DFT results

r²SCAN gives LiV3Cu3 (space group Cmmm) a maximum local magnetic moment of 1.42 μB, a magnetic polarization J of 0.00 T, a modulus of the electron spin polarization P(E_F) of 0.00 % and an energy of the lowest non-ferromagnetic order relative to the ferromagnetic state of -54 meV per magnetic atom.
r²SCAN predicts that ZrRh3Au2 (space group P-3m1) has a cell volume per atom of 16.0 Å^3/atom.
HSE06+D3 predicts that B6P (space group R-3m) has a calculated smallest direct band-gap energy E_g,dir of 3.49 eV and a mass per unit volume of 2.68 g/cm3. Experiment gives it a density of 2.6 g/cm³ (crystal or theoretical maximum density).
r²SCAN predicts that TiV3W6Hg2 (space group P4/nmm) has a formation energy per atom of -0.05 eV atom⁻¹.
r²SCAN gives Ba3HfO5 (space group I4/mcm) a formation energy per atom of -3.13 eV atom⁻¹.
the study of adsorption in HSE06 (starting from r2SCAN's structures) gives the (100) surface of Cu2WO4 (space group Cmc21) an E_ads of H2O (HSE06) of -0.57 eV.
r²SCAN gives SnIrI5 (space group P-1) (non-spin-polarized) a cell volume per atom of 42.5 Å^3/atom.
r2SCAN+D4 gives CuAlO(OH)2 (space group P2_1) a cell volume per atom of 8.1 Å^3/atom.
r²SCAN predicts that Zr2Be16Al (space group R3m) has a formation energy per atom of -0.23 eV atom⁻¹.
r²SCAN gives Pb2Sc4N3 (space group P-3m1) a net spin moment of 0.05 μ_B/atom.
r²SCAN predicts that ZnTi6N4 (space group Cmcm) has a shear modulus G of 128 GPa and a Young's modulus of elasticity of 320 GPa.
HSE predicts that TlLu7Ge4O20 (space group P-1) has a calculated energy gap including spin-orbit interaction of 3.67 eV.
HSE gives Na17CaMg18RhBi17 (space group Cm) a calculated VBM–CBM gap of 0.00 eV.
r²SCAN gives HfMoO5 (space group Pnma) a bulk modulus B of 36 GPa.
an optimally tuned hybrid (PBE-based, with a spin-orbit correction) predicts that pucherite (bismuth vanadate) has a calculated band gap indirectness (E_dir − E_g) from the optimally tuned hybrid of 0.00 eV.
r2SCAN+rVV10 gives K2HgGeSe4 (space group I-42m) a net spin moment of 0.00 μ_B/atom.
r²SCAN predicts that Sr3Ga3Ge2TaO14 (space group P321) has a stabilisation energy of the self-trapped hole relative to the delocalised hole of 1.01 eV and a self-trapped hole level depth of 2.44 eV.
RPBE gives a Ti3W2C4N(01-12) slab (space group R-3m) an adsorption energy of atomic nitrogen at the GGA-RPBE level of -1.17 eV.
r²SCAN gives CoB2 (cobalt diboride) (space group P2_1/m) (non-spin-polarized) a cell volume per atom of 7.7 Å^3/atom.
HSE predicts that rock-salt barium oxide has a calculated smallest direct band-gap energy E_g,dir of 3.27 eV and a calculated energy gap including spin-orbit interaction of 3.23 eV. Experimentally, it has a smallest direct gap of 3.98 eV (NaCl type, single crystal, 2 K, direct gap at X point) and a band gap of 3.95 eV.
r²SCAN gives NaTi3Ru2IrAlBi (space group I-4m2) a mass per unit volume of 8.15 g/cm3, an E_hull (compound itself excluded from the hull) of 59 meV atom⁻¹, a cohesive energy E_c of 5.27 eV atom⁻¹ and a D(E_F) of 0.42 per eV per atom.
r2SCAN+rVV10 gives Ta5Se11 (space group Cmcm) a calculated VBM–CBM gap of 0.00 eV.
GGA-PBEsol gives HfZn (space group Pm-3m) a mass per unit volume of 11.73 g/cm3, an E_hull (compound itself excluded from the hull) of 1 meV atom⁻¹ and a D(E_F) of 0.22 per eV per atom.
r2SCAN+rVV10 gives the (011) face of CaF2 (calcium fluoride) (space group Pnma) an ionization potential of 8.38 eV. In experiments on CaF2 (Fm-3m), the ionisation energy is 11.96 eV (printed as work function, Fermi energy plus half the gap).